Simulation summary

crystal, space group, system, functional, remark, result, experiment
Sr2RhH2, I4/mmm, -, DFT-r2SCAN, -, electrical resistivity at 300 K 29.3 micro-ohm cm, -
P3H12IBr2, "R-3c, no. 167", -, r2SCAN+rVV10, -, formation energy -0.14 eV/atom, -
YThGa4, "P6/mmm, no. 191", -, DFT-r2SCAN, -, "ρph(300 K) along the best-conducting direction (r2SCAN) 34.39 micro-ohm cm; r2SCAN electrical resistivity anisotropy ratio (max/min) 1.45; phonon-limited resistivity at 77 K from the Ziman formula (r2SCAN) 7.83 micro-ohm cm; temperature coefficient of resistivity (TCR) due to electron-phonon scattering at 300 K, calculated with r2SCAN 0.35 % per K; τ_Drude(300 K) 8.4 fs; unscreened plasma frequency ωp from the r²SCAN functional 3.90 eV", -
Cs2KAlBr6, "Fm-3m, no. 225", -, r2SCAN+rVV10, -, mass density 3.91 g/cc; decomposition energy ΔEd (compound minus competing phases) 31 meV atom⁻¹; cohesive energy 3.27 eV/atom, -
Y4Ir4B7, "P1, no. 1", -, DFT-r2SCAN, -, mass density 9.99 g/cc; decomposition energy ΔEd (compound minus competing phases) 69 meV atom⁻¹; cohesive energy 6.63 eV/atom; total DOS at the Fermi energy 0.29 per eV per atom, -
Li2InGa, "F-43m, no. 216", -, DFT-PBE, -, formation energy -0.28 eV/atom, -
HfTe3, "P2_1/m, no. 11", -, r2SCAN+rVV10, -, net magnetization 0.00 μB/atom, -
LiMgAg2, Fm-3m, -, DFT-r2SCAN, -, average volume per atom 16.9 Å^3/atom, -
YbAgGe, "P-62m, no. 189", -, DFT-r2SCAN, the magnetic order is undecided, maximum local magnetic moment 0.36 μ_B; μ_0M_s 0.08 T; magnitude of the spin polarization at the Fermi level 71 %; energy by which FM order is favored over the best competing order 1 meV per magnetic atom, "ordered moment 1.62 μB (for Yb, neutron diffraction)"
SrPd2Si2, "I4/mmm, no. 139", -, DFT-r2SCAN, -, mass density 6.40 g/cc; decomposition energy ΔEd (compound minus competing phases) -12 meV atom⁻¹; cohesive energy 4.63 eV/atom; total DOS at the Fermi energy 0.54 per eV per atom, -
Cu3Ga3Te2I8, "C222, no. 21", -, "a calculation of effective masses (r2SCAN on HSE06+D3's structure, without spin-orbit coupling)", -, average effective mass of holes 1.12 mₑ; electron DOS mass 0.41 mₑ; minimum directional electron effective mass 0.35 mₑ; electron effective mass in the heaviest direction 0.65 mₑ; vertical energy gap from the conduction band edge to the next band up 0.21 eV; density of states effective mass of holes mdh 2.74 mₑ, -
KOCN, "Amm2, no. 38", -, DFT-HSE06, -, calculated band gap 5.71 eV, -
BaBr2, "Fm-3m, no. 225", temperature: 300, "Boltzmann equation in PET-MAD, on a structure that the potential relaxed and DFT didn't", -, "coherence fraction κC/κL at 300 K (MLIP, BTE) 6 %; relative weight of the four-phonon channel in the scattering of phonons that carry heat, from MLIP-based Boltzmann transport at 300 K 17 %; MLIP-BTE mean free path Λ50 at 50% thermal conductivity accumulation at 300 K 9.3 nm", -
L21 LuCu2In, -, -, DFT-r2SCAN, -, electrical resistivity at 300 K 14.0 micro-ohm cm, -
rock-salt HoBi, -, -, "PBEsol, quasi-harmonic to first order", -, "mean linear CTE (300–1000 K, PBEsol) 11.2 ppm/K; direction-averaged linear CTE at 300 K from PBEsol 11.1 ppm/K; average Grüneisen parameter at 300 K (PBEsol) 1.46; isochoric thermal pressure coefficient at 300 K calculated with the PBEsol functional 2.01 MPa/K", linear thermal expansion coefficient 10.5 10⁻⁶/K (300 K)
rhombohedral MoSe2, -, -, DFT-HSE06, -, calculated band gap 1.36 eV, "MoSe2 (R3m): optical gap 1.54 eV (nanostructure, 1 layer, photoluminescence)"